When Ruddlesden-Popper Sr2TiO4 with 1 K for Sr and 1 Ta for Ti in 4 formula units (lowest arrangement found, stress-free, space group Pmm2, the ideal Ruddlesden-Popper cell's axes a ≤ b) is calculated with GGA-PBEsol (remark: not checked against measurements), the lattice constant a is 3.903 Å, the lattice constant b is 3.903 Å, the lattice constant c is 12.585 Å, the volume per formula unit is 95.84 Å³, the mean bond angle at the anions that join octahedra is 177.2 degrees and the largest deviation of a cell angle from 90° is 0.1 degrees.
When GaN:Y (33.3 cat%), layered hexagonal structure with the layers fixed flat (Ga<sub>32</sub>Y<sub>16</sub>N<sub>48</sub> SQS supercell, one configuration, coherent with wurtzite (0001) at -3% biaxial strain) is calculated with LDA (remark: not checked against measurements), the lattice constant a is 3.266 Å and the lattice constant c is 5.815 Å.
When polar orthorhombic (Pca21) ZrO2 with Si on 6.25% of the cation sites ((001) film at -2% biaxial strain, one quasi-random Zr30Si2O64 cell) is calculated with GGA-PBEsol (remark: not checked against measurements), the lattice constant a is 5.184 Å, the lattice constant b is 4.938 Å and the lattice constant c is 5.101 Å.
When wurtzite Al0.67Sc0.33N with Zn on 8.33% of the cation sites and Ti on 8.33% of the cation sites (stress-free, one quasi-random Al24Sc16Ti4Zn4N48 cell) is calculated with GGA-PBEsol (remark: not checked against measurements), the lattice constant a is 3.315 Å and the lattice constant c is 4.915 Å.
When layered hexagonal (held flat) Al0.67Sc0.33N with La on 16.7% of the cation sites (stress-free, one quasi-random Al24Sc16La8N48 cell) is calculated with r²SCAN (remark: not checked against measurements), the lattice constant a is 3.621 Å and the lattice constant c is 4.524 Å.
When Gd-substituted AlN in the rocksalt structure (Gd cation-site fraction 8.33%) (zero external stress, random alloy modelled by one Al<sub>44</sub>Gd<sub>4</sub>N<sub>48</sub> SQS) is calculated with GGA-PBEsol (remark: not checked against measurements), the lattice constant a is 4.154 Å.
We ran r²SCAN on Ir<sub>2</sub>CaGe<sub>2</sub> (I4/mmm, #139) and found that its lattice constant a is 4.160 Å and its lattice constant c is 10.359 Å.
When HfO<sub>2</sub>:(Y,Ta) in the polar Pca2₁ phase, on 3.12% and 3.12% of cation sites respectively (zero external stress, random alloy modelled by one Hf<sub>30</sub>YTaO<sub>64</sub> SQS) is calculated with r²SCAN (remark: not checked against measurements), the lattice constant a is 5.253 Å, the lattice constant b is 5.036 Å and the lattice constant c is 5.066 Å.
When polar orthorhombic (Pca21) ZrO2 with La on 6.25% of the cation sites and compensating vacancies on 1.56% of the O sites (stress-free, one quasi-random Zr30La2O63 cell) is calculated with r²SCAN+rVV10 (remark: not checked against measurements), the lattice constant a is 5.300 Å, the lattice constant b is 5.087 Å and the lattice constant c is 5.129 Å.
When AlN:Lu (8.33 cat%), layered hexagonal structure with the layers fixed flat (Al<sub>44</sub>Lu<sub>4</sub>N<sub>48</sub> SQS supercell, one configuration, coherent with wurtzite (0001) at +1% biaxial strain) is calculated with LDA (remark: not checked against measurements), the lattice constant a is 3.171 Å and the lattice constant c is 4.367 Å.
We ran r²SCAN on silicon-doped rocksalt Al<sub>0.75</sub>Sc<sub>0.25</sub>N, dopant site fraction 6.25%, compensating cation-vacancy site fraction 2.08% (zero external stress, random alloy modelled by one Al<sub>32</sub>Sc<sub>12</sub>Si<sub>3</sub>N<sub>48</sub> SQS) (remark: not checked against measurements) and found that its lattice constant a is 4.167 Å.
When wurtzite AlN alloyed with Mg and Ta at 16.7% and 8.33% of the cation sites, respectively ((0001) growth plane, -2% biaxial strain, disorder represented by a single quasi-random Al<sub>36</sub>Mg<sub>8</sub>Ta<sub>4</sub>N<sub>48</sub> supercell) is calculated with GGA-PBEsol (remark: not checked against measurements), the lattice constant a is 3.125 Å and the lattice constant c is 5.110 Å.
We ran r²SCAN on polar orthorhombic (Pca21) ZrO<sub>2</sub> with Ba on 3.12% of the cation sites and compensating vacancies on 1.56% of the O sites ((111) growth plane, +1% biaxial strain, disorder represented by a single quasi-random Zr<sub>31</sub>BaO<sub>63</sub> supercell) (remark: not checked against measurements) and found that its lattice constant a is 5.331 Å, its lattice constant b is 5.095 Å and its lattice constant c is 5.139 Å.
We ran LDA on a rutile cell of 8 TiO<sub>2</sub> formula units with 2 Ti replaced with Ga and 2 Li inserted interstitially (most stable configuration found, cell and ions fully relaxed, C2 symmetry, ideal rutile axes (a ≤ b)) (remark: not checked against measurements; functionals give different forms of the rutile cell) and found that its lattice constant a is 4.561 Å, its lattice constant b is 4.721 Å, its lattice constant c is 2.893 Å, its volume per formula unit is 31.15 Å³ and its largest deviation of a cell angle from 90° is 0.2 degrees.
We ran HSE06 on polar orthorhombic (Pca21) ZrO2 with Lu on 3.12% of the cation sites and Nb on 3.12% of the cation sites (stress-free, one quasi-random Zr30LuNbO64 cell) (remark: not checked against measurements) and found that its lattice constant a is 5.271 Å, its lattice constant b is 5.058 Å and its lattice constant c is 5.085 Å.
We ran r²SCAN on zinc-blende AlN co-doped with 2.08% Mg on the cation sublattice and 2.08% O on the anion sublattice (zero external stress, random alloy modelled by one Al<sub>47</sub>MgN<sub>47</sub>O SQS) (remark: not checked against measurements) and found that its lattice constant a is 4.375 Å.
Experimentally, Ni3Ca2Ge2 (Pmma) has a = 9.097, b = 4.014, c = 7.019 Å (X-ray diffraction, on the paper's own axes). We ran r²SCAN on Ni<sub>3</sub>Ca<sub>2</sub>Ge<sub>2</sub> (Pmma, #51) (setting with b shortest and a longest) and found that its lattice constant a is 8.974 Å, its lattice constant b is 3.976 Å and its lattice constant c is 6.989 Å.
We ran r²SCAN+rVV10 on Mg/Si co-doped rocksalt AlN with 16.7% Mg and 16.7% Si on the cation sites (zero external stress, random alloy modelled by one Al<sub>32</sub>Mg<sub>8</sub>Si<sub>8</sub>N<sub>48</sub> SQS) (remark: not checked against measurements) and found that its lattice constant a is 4.047 Å.
We ran GGA-PBEsol on polar orthorhombic (Pca21) ZrO2 with La on 6.25% of the cation sites and compensating vacancies on 1.56% of the O sites ((111) film at -1% biaxial strain, one quasi-random Zr30La2O63 cell) (remark: not checked against measurements) and found that its lattice constant a is 5.258 Å, its lattice constant b is 5.060 Å and its lattice constant c is 5.110 Å.
When Zn/Mo co-doped rocksalt GaN with 12.5% Zn and 4.17% Mo on the cation sites (zero external stress, random alloy modelled by one Ga<sub>40</sub>Zn<sub>6</sub>Mo<sub>2</sub>N<sub>48</sub> SQS) is calculated with LDA (remark: not checked against measurements), the lattice constant a is 4.209 Å.
We ran r²SCAN+rVV10 on a rutile cell of 8 TiO<sub>2</sub> formula units in which hafnium replaces 1 of the titanium atoms ((101) epi layer, fully strained to SnO<sub>2</sub>, sp. gr. P1, a, b, c directions of the ideal rutile cell) (remark: not checked against measurements; for one orientation of the dopants) and found that its lattice constant a is 4.749 Å, its lattice constant b is 4.747 Å, its lattice constant c is 2.969 Å, its volume per formula unit is 33.42 Å³ and its largest deviation of a cell angle from 90° is 2.9 degrees.
When a (110) superlattice of rutile TiO2 and SnO2 (2 and 2 cation planes in turn, stress-free, space group P-1, the ideal rutile cell's axes a ≤ b) is calculated with r²SCAN+rVV10 (remark: not checked against measurements), the lattice constant a is 4.685 Å, the lattice constant b is 4.691 Å, the lattice constant c is 3.084 Å, the volume per formula unit is 33.89 Å³ and the largest deviation of a cell angle from 90° is 0.9 degrees.
Experiment gives LaC2 (I4/mmm) a = 3.934, c = 6.572 Å (CaC2 type, 297 K, neutron diffraction). We ran r²SCAN on tetragonal LaC<sub>2</sub> (I4/mmm, #139) and found that its lattice constant a is 3.954 Å and its lattice constant c is 6.576 Å.
When Sr<sub>2</sub>N (R-3m, #166) is calculated with GGA-PBEsol (remark: without dispersion, so weakly bound layers or chains may lie too far apart), the lattice constant a (hexagonal axes) is 3.791 Å and the lattice constant c (hexagonal axes) is 20.657 Å.
When Si-doped wurtzite Al<sub>0.75</sub>Sc<sub>0.25</sub>N with Si on 6.25% of cation sites and charge-compensating vacancies on 2.08% of cation sites ((0001) growth plane, -2% biaxial strain, disorder represented by a single quasi-random Al<sub>32</sub>Sc<sub>12</sub>Si<sub>3</sub>N<sub>48</sub> supercell) is calculated with LDA (remark: not checked against measurements), the lattice constant a is 3.130 Å and the lattice constant c is 5.041 Å.
Measurements on Ir3Hf (Pm-3m) find a = 3.933 Å. We ran RPBE on L12 Ir<sub>3</sub>Hf and found that its lattice constant a is 3.988 Å.
We ran HSE06 on polar orthorhombic (Pca21) ZrO<sub>2</sub> with Er on 6.25% of the cation sites and compensating vacancies on 1.56% of the O sites (zero external stress, random alloy modelled by one Zr<sub>30</sub>Er<sub>2</sub>O<sub>63</sub> SQS) (remark: not checked against measurements) and found that its lattice constant a is 5.278 Å, its lattice constant b is 5.073 Å and its lattice constant c is 5.110 Å.
Experimentally, AuYGe (P63mc) has a = 4.41, c = 7.309 Å (diffraction). When AuYGe (P6<sub>3</sub>mc, #186) is calculated with r²SCAN, the lattice constant a is 4.420 Å and the lattice constant c is 7.423 Å.
We ran r²SCAN+rVV10 on RP Sr<sub>5</sub>Ti<sub>4</sub>O<sub>13</sub> ((001) film at +2% biaxial strain, space group Cmc21, the ideal Ruddlesden-Popper cell's axes a ≤ b) (remark: not checked against measurements) and found that its lattice constant a is 3.971 Å, its lattice constant b is 3.971 Å, its lattice constant c is 35.405 Å, its volume per formula unit is 279.09 Å³ and its mean bond angle at the anions that join octahedra is 172.9 degrees.
When wurtzite-structure BeO with 16.7% of its cation sites occupied by Zn (zero external stress, random alloy modelled by one Be<sub>40</sub>Zn<sub>8</sub>O<sub>48</sub> SQS) is calculated with HSE06 (remark: not checked against measurements), the lattice constant a is 2.782 Å and the lattice constant c is 4.505 Å.
We ran r²SCAN on wurtzite GaN with Sc on 50% of the cation sites, with the dopants filling whole columns along c (stress-free, Ga24Sc24N48 cell) and found that its lattice constant a is 3.380 Å and its lattice constant c is 5.157 Å.
We ran r²SCAN+rVV10 on wurtzite-structure AlN with 8.33% of its cation sites occupied by Sc ((0001) growth plane, +1% biaxial strain, disorder represented by a single quasi-random Al<sub>44</sub>Sc<sub>4</sub>N<sub>48</sub> supercell) (remark: not checked against measurements) and found that its lattice constant a is 3.173 Å and its lattice constant c is 4.950 Å.